Formula & Symmetry & Method & Remark & Result & experimental value \\
\hline
BaTe4Tl2 & I422 & hybrid DFT (HSE06) & - & calculated E_gap 0.13 eV & - \\
Cu9Ga13S24 & P-4 & a calculation of effective masses (r2SCAN on HSE06+D3's structure, without spin-orbit coupling) & - & mean hole effective mass mh* 2.63 m_e; electron density-of-states effective mass 0.43 m_e; electron effective mass in the lightest direction 0.32 m_e; electron effective mass in the heaviest direction 4.37 m_e; CB to CB+1 separation ΔE at the CBM k-point 0.36 eV; hole density-of-states effective mass 2.58 m_e & - \\
SrZn5 & P6/mmm & r2SCAN+rVV10 & - & average volume per atom 17.9 Å^3/atom & SrZn5 (Pnma): volume 19.59 Å³/atom (diffraction) \\
CdIr2Te4 & Fd-3m & hybrid DFT (HSE06) & - & calculated minimum direct band gap 1.39 eV & - \\
Ga4La & I4/mmm & r2SCAN+rVV10 & - & heat of formation -0.57 eV atom⁻¹ & - \\
GaSbO4 & P21/c & a calculation of effective masses (r2SCAN on HSE06's structure, without spin-orbit coupling) & - & mean hole effective mass mh* 1.58 m_e; electron density-of-states effective mass 0.27 m_e; electron effective mass in the lightest direction 0.24 m_e; electron effective mass in the heaviest direction 0.30 m_e; CB to CB+1 separation ΔE at the CBM k-point 4.16 eV; hole density-of-states effective mass 1.53 m_e & - \\
MoTe2 (molybdenum ditelluride) & C2/m & DFT (PBEsol) & - & net spin moment 0.00 μB/atom & - \\
H2O4Se & P-4 & r2SCAN+rVV10 & - & average volume per atom 11.7 Å^3/atom & H2O4Se (P212121): volume 11.54 Å³/atom (diffraction) \\
BeF6Hf & C2/c & HSE06, on the structure from r2SCAN & - & optical dielectric constant ε∞ calculated with HSE06 2.02 & - \\
AsRhSr & P213 & DFT (r2SCAN) & - & lowest principal value of ρe-ph at 300 K from the r2SCAN functional 51.01 uOhm cm; r2SCAN electrical resistivity anisotropy ratio (max/min) 1; ρph(77 K) from Ziman's formula with r2SCAN 9.31 uOhm cm; temperature coefficient of resistivity (TCR) due to electron-phonon scattering at 300 K, calculated with r2SCAN 0.354 % per K; Drude relaxation time at 300 K (r2SCAN) 17.2 fs; Drude plasma frequency calculated with r2SCAN 2.36 eV & - \\
Cs6MoO12W2 & Fddd & DFT (r2SCAN) & - & average volume per atom 25.1 Å^3/atom & - \\
HRbTe & P63mc & DFT (r2SCAN) & - & average volume per atom 36.1 Å^3/atom & - \\
ZrIrBe & Pnma & DFT (PBEsol) & - & heat of formation -0.72 eV atom⁻¹ & - \\
PaTc2Ti & Fm-3m & PBEsol, fully quasi-harmonic & - & fully quasi-harmonic average linear thermal expansivity at 300 K using the PBEsol functional 7.6 ppm/°C & - \\
TiPt8 & I4/mmm & DFT (r2SCAN) & - & average volume per atom 15.2 Å^3/atom & volume 14.96 Å³/atom (diffraction) \\
S4Sc5 & P-3m1 & PBEsol with the coupling to phonons & - & Sommerfeld constant γ 26.64 mJ/(mol K²) & - \\
K2BrCl5 & C2/m & DD-r2SCANH with spin-orbit coupling & - & lowest direct band-to-band transition energy minus band gap in DD-r2SCANH 0.10 eV & - \\
ClF2P & P21/m & r2SCAN+rVV10 & - & heat of formation -1.94 eV atom⁻¹ & - \\
Tl2Te3 (dithallium tritelluride) & C2/c & r2SCAN+rVV10 & - & net spin moment 0.00 μB/atom & - \\
stannite Cu2GeHgS4 & - & DFT (r2SCAN) & without LO-TO splitting & ω_max(Γ) 373 cm-1 & - \\
SrS2 (strontium disulfide) & I4/mcm & HSE06+D3 & - & net spin moment 0.00 μB/atom & - \\
La6ThY & Fm-3m & DFT (PBEsol) & - & ω_log 7.4 meV; clean-limit London penetration depth 90 nm; ξ0 (clean limit) 11 nm; superconducting gap anisotropy on the Fermi surface 15 %; λep⟨(ħω)²⟩ 108 meV² & - \\
ThSe2 (thorium diselenide) & P21/m & DFT (r2SCAN) & - & static dielectric constant κ 33.9 & - \\
AuBaH & P4/nmm & r2SCAN+rVV10 & - & average volume per atom 23.7 Å^3/atom & - \\